{"formula": "Er3Ag4Sn4", "sg": "Immm, no. 71", "xc": "DFT-r2SCAN", "volume [Å³ per atom]": 22.8}
{"formula": "GdHCl2", "sg": "P63/mmc, no. 194", "xc": "r²SCAN+rVV10", "exfoliation energy [meV/Å²]": 12.9}
{"formula": "BaCdS2", "sg": "Pnma, no. 62", "case": "neutral sulfur vacancy", "xc": "r²SCAN+rVV10", "change of the net moment by a vacancy [μB]": 0.00}
{"formula": "Sc2Rh3Au3", "sg": "Pmmm, no. 47", "xc": "r²SCAN+rVV10", "density [g/cm³]": 12.93, "energy above competing phases [meV/atom]": 0, "cohesive energy [eV/atom]": 5.37, "states at Fermi level [per eV per atom]": 0.85}
{"formula": "YRuO3", "sg": "Pnma, no. 62", "case": "copper interstitial defect", "xc": "DFT-r2SCAN", "remark": "may include the filling of a band", "binding energy of one added Cu atom [eV]": -3.68}
{"formula": "Ru2MoAl", "sg": "Fm-3m, no. 225", "xc": "DFT-r2SCAN", "shear modulus [GPa]": 122, "Young's modulus [GPa]": 317}
{"formula": "CaTi3O7", "sg": "Pnma, no. 62", "case": "aluminum-on-calcium substitution", "xc": "the study of a defect in HSE06 (with r²SCAN's lattice and size correction)", "defect's donor level by HSE06, below the conduction-band bottom [eV]": 0.97, "defect's deepest level by HSE06, from the nearer band edge [eV]": 0.97}
{"formula": "α-ThSi2-type LaGe2", "xc": "DFT-r2SCAN", "energy of formation [eV per atom]": -0.75}
{"formula": "V5Si3", "sg": "I4/mcm", "xc": "DFT-r2SCAN", "energy of formation [eV per atom]": -0.62, "expt.": "formation enthalpy -462.6 kJ/mol (tetragonal)"}
{"formula": "CaYO2(O2)", "sg": "Cm", "case": "(010) surface", "xc": "DFT-r2SCAN", "surface energy [J/m²]": 0.97}
{"formula": "Be4TeO7", "sg": "F-43m, no. 216", "xc": "DFT-HSE06", "volume [Å³ per atom]": 9.0, "expt.": "volume 9.06 Å³/atom (diffraction)"}
{"formula": "orthorhombic BiCrO3", "xc": "r²SCAN+U", "net moment [μB per atom]": 0.00, "expt.": "BiCrO3 (C2/c): saturation moment per atom 0.01 μB (in a saturating field, approximate weak net moment of antiferromagnet, below 120 K)"}
{"formula": "WCd8Ge7P16", "sg": "I-4, no. 82", "xc": "r²SCANh", "energy of formation [eV per atom]": -0.14}
{"formula": "rock-salt AlN", "xc": "DFT-HSE06", "computed least direct gap [eV]": 7.26, "expt.": "AlN (F-43m): smallest direct gap 5.93 eV (film, spectroscopic ellipsometry)"}
{"formula": "RbK3(SeO3)2", "sg": "P-3, no. 147", "xc": "G0W0 from r²SCAN", "computed excess of the least direct gap over the band gap by G0W0, before the exciton [eV]": 0.27}
{"formula": "CsTbCdTe3", "sg": "Cmcm, no. 63", "xc": "DFT-HSE06", "remark": "4f levels left out", "computed band gap [eV]": 2.18}